Simulation summary

r²SCAN gives SnSiO$_{4}$ (space group P$\bar{3}$m1) a volume of 22 Å^3/atom. PET-OMat-S (machine-learned potential) predicts that HfTi$_{3}$O$_{8}$ (space group Immm) (+1.5% (001) biaxial strain) has a volume of 11 Å^3/atom. EAM (force field) gives γ-TiCu (space group P4/nmm) a volume of 15 Å^3/atom. When it is measured, the volume is 14.22 Å³/atom (diffraction). MACE-MPA-0 (machine-learned potential) predicts that SnGe$_{2}$Se$_{3}$ (space group P$\bar{3}$m1) (-0.5% (0001) biaxial strain) has a volume of 24 Å^3/atom. PET-OMat-S (machine-learned potential) gives TaWRh$_{6}$ (space group P4/mmm) a volume of 15 Å^3/atom. GGA-PBEsol predicts that In$_{2}$BP$_{2}$As (space group P3m1) has a volume of 21 Å^3/atom. PET-OMAD-S (machine-learned potential) gives Ti$_{4}$NbN$_{5}$ (space group C2/m) (uniaxial [100] strain of +1%) a volume of 10 Å^3/atom. LDA gives HfNbN$_{2}$ (space group P4/mmm) a volume of 11 Å^3/atom. rev-vdW-DF2 predicts that SnSSe (space group P3m1) (P3m1 configuration, 10% heteroatomic pairs) has a volume of 25 Å^3/atom. MACE-MPA-0 (machine-learned potential) predicts that SnPbGe2 (space group P-4m2) has a volume of 30 Å^3/atom. Tersoff (force field) predicts that GeSi$_{4}$ (space group R$\bar{3}$m) (-0.5% (0001) biaxial strain) has a volume of 20 Å^3/atom. r²SCAN predicts that Ti3Sn (space group Cmcm) (+2% uniaxial strain along [010]) has a volume of 18 Å^3/atom. GGA-PBEsol gives Zn$_{8}$S$_{7}$Se (space group P3m1) (pressure: 10 GPa) a volume of 18 Å^3/atom. LDA gives alpha-Ti (space group P63/mmc) (-2.4% biaxial strain in the (10-10) plane) a volume of 16 Å^3/atom. Experiment gives unstrained Ti (P63/mmc) a volume of 17.66 Å³/atom (diffraction). CHGNet 0.3.0 (machine-learned potential) predicts that Ti$_{2}$InC MAX phase has a volume of 15 Å^3/atom. MACE-MPA-0 (machine-learned potential) predicts that TiW$_{7}$ (space group Cmmm) has a volume of 16 Å^3/atom. MACE-MPA-0+D3(BJ) (machine-learned potential) predicts that SrZrO$_{3}$ (space group Pnma) has a volume of 14 Å^3/atom. Experimentally, it has a volume of 13.79 Å³/atom (diffraction). SevenNet-0 (machine-learned potential) predicts that Ge$_{6}$SiC$_{5}$ (space group Cm) (pressure: 12 GPa) (remark: doubtful: it relaxed to a cell whose proportions differ from the given one's by over 8%) has a volume of 12 Å^3/atom. GGA-PBEsol gives VNbCP (space group P$\bar{6}$m2) (-1.6% (10$\bar{1}$0) biaxial strain) a volume of 12 Å^3/atom. rSCAN predicts that Ga2AlP3 (space group I-4m2) has a volume of 20 Å^3/atom. MACE-MPA-0 (machine-learned potential) gives LaAgTi$_{2}$O$_{6}$ (space group P4/mmm) a volume of 12 Å^3/atom. GGA-PBE predicts that W2B (space group Pbcn) has a volume of 13 Å^3/atom. When W2B (I4/mcm) is measured, the volume is 12.26 Å³/atom (diffraction). bond-order (force field) gives CdTe a volume of 34 Å^3/atom. As measured, it has a volume of 34.01 Å³/atom (diffraction). PET-OMAD-S (machine-learned potential) predicts that Lu$_{2}$CoAl$_{8}$ (space group P4/mmm) has a volume of 17 Å^3/atom.